Calculated properties

Calculations on C4H4O2 in P2_1 with DFT (LDA) yield an electron effective mass m* of 1.35 mₑ.
With DFT (r2SCAN), we obtain for double perovskite Ba2CdWO6 a VRH shear modulus G of 61.12 GPa, a Hill-averaged Young's modulus of 159.3 GPa, an elastic stiffness c11 of 223.6 GPa, an elastic stiffness c12 of 90.23 GPa and an elastic stiffness c44 of 57.68 GPa.
With DFT-PBEsol, we obtain for La3NOS2 in C2/m (remark: doubtful) a hole eff. mass (directional harmonic avg.) of 2.733 mₑ.
With hybrid DFT (HSE06), we obtain for Ru3GaC in Pm-3m (on the lattice of Co3GaC) a bulk modulus K of 747 GPa.
Calculations on Pb3Cd2S2Te3 in Cm (on the lattice of Pb3Zn2S2Te3) with DFT-PBEsol (remark: doubtful: a label or description may not fit the structure that was computed) yield a mean radius of the first coordination shell around the cadmium site of 2.773 angstrom.
Calculations on MgMnRu4Ga2 in P4/mmm (at 7.5 GPa) with DFT-PBEsol yield a ΔV/V0 of -3.265 %.
With HSE12s, we obtain for C26H12Cl4GaTe14 in P2_1/m a theoretical E_gap of 0.0 eV.
Calculations on magnesium germanium nitride in R-3m (+0.5% uniaxial strain along [1-100]) with DFT-PBEsol yield a theoretical direct band gap of 2.800 eV. In experiments on MgGeN2 (Pna21), the band gap is 4.28 eV (film, optical transmittance).
With LAK, we obtain for C10H10Ru in Pnma (+4.5% shear strain between [100] and [001]) an electron effective mass m* of 1.21 mₑ.
With DFT (r2SCAN), we obtain for Cu3AgZn2Si2Te8 in C2 (+0.5% biaxial strain in the (010) plane) a longest Cu–X distance (X = first-shell neighbor) of 2.580 angstrom and a strain along the (010) plane normal of -0.582 %.
With DFT (LDA), we obtain for CaMg3La2Ir4 in C222 a formation energy of -0.4 eV per atom.
With DFT-PBEsol, we obtain for CoNiAl2 in Fm-3m (remark: doubtful) a Fermi velocity averaged over the Fermi surface of 3.779 10⁵ m/s.